Simulation summary

r²SCAN+rVV10 gives Ta2NbWSe8 in Pmm2 ((010) biaxial strain, ε = +4.5%) a volume of 24 Å3/atom.

OFR2 gives Hg2CaGe in Fm-3m a volume of 22 Å3/atom.

PET-OMat-S (machine-learned potential) gives Mo2CrRuN4 in P-3m1 (P-3m1 ordering, 9% unlike pairs) a volume of 10 Å3/atom.

PET-OMat-S (machine-learned potential) gives Ni2CuAl in P4/mmm a volume of 12 Å3/atom.

MS-B86bl gives TiRh4Al5 in P4/mmm ((001) biaxial strain, ε = -1.5%) a volume of 14 Å3/atom.

MACE-MPA-0 (machine-learned potential) predicts that NbAs in I41md has a volume of 17 Å3/atom. In experiments on NbAs (I41md), the volume is 17.39 Å³/atom (diffraction).

r2SCAN meta-GGA gives orthorhombic cesium lead tribromide a volume of 38 Å3/atom. In the lab, CsPbBr3 (Pnma) shows a volume of 39.66 Å³/atom (293 K, diffraction).

OFR2 predicts that MnPtCoAl in F-43m has a volume of 13 Å3/atom.

SevenNet-0+D3(BJ) (machine-learned potential) predicts that SrCaAg2O4 in C2/m has a volume of 14 Å3/atom.

PET-MAD-S 1.6 (machine-learned potential) gives SnZn5S2Se4 in C2/m a volume of 21 Å3/atom.

SevenNet-0 (machine-learned potential) predicts that Ga7P5Sb2 in R3m has a volume of 23 Å3/atom.

DFT (PBEsol) predicts that HfNb2NiSi4 in Pm has a volume of 15 Å3/atom.

r²SCAN+D3(BJ) predicts that CHBr3 in P63 (at 3 gigapascals) has a volume of 20 Å3/atom.

SCAN+rVV10 predicts that hafnium pentatelluride in Cmcm (uniaxial strain ∥ [100]: -3%) has a volume of 33 Å3/atom. When unstrained HfTe5 (Cmcm) is measured, the volume is 32.95 Å³/atom (diffraction).

r2SCAN meta-GGA gives MgVO3 in Cmcm a volume of 14 Å3/atom. Experimentally, MgVO3 (Cmmm) has a volume of 13.88 Å³/atom (diffraction).

rev-vdW-DF2 gives C3ClN in P21/m (at 3 gigapascals) a volume of 14 Å3/atom.